Computed values

PET-MAD-S 1.6 (machine-learned potential) run on RaSr2Cd6As6 (P-31m, no. 162) finished: volume = 27.0 A^3/atom
LDA run on Ge2TeSe (P4/mmm, no. 123), -0.5% uniaxial strain along [110] finished: volume = 22.9 A^3/atom
PBEsol run on AgCd2AlS4 (C2, no. 5) finished: volume = 22.7 A^3/atom
Stillinger-Weber (force field) run on CdHg3Te4 (Pmn21, no. 31), -2.25% biaxial strain in the (001) plane finished: volume = 32.9 A^3/atom
r²SCAN+D3(BJ) run on stannous oxide (SnO) (Pmn21, no. 31), -1.5% biaxial strain in the (100) plane finished: volume = 18.7 A^3/atom [experimental value: unstrained SnO (P4/nmm): volume 18.13 Å³/atom (296 K, diffraction)]
LDA run on cubic LAO (Pm-3m, no. 221) finished: volume = 10.5 A^3/atom [experimental value: volume 11.11 Å³/atom (diffraction)]
LDA run on BaCa3O4 (Cmmm, no. 65) finished: volume = 15.0 A^3/atom
PBEsol run on UCuP2 (I4/mmm, no. 139), +1.5% biaxial strain in the (001) plane finished: volume = 15.9 A^3/atom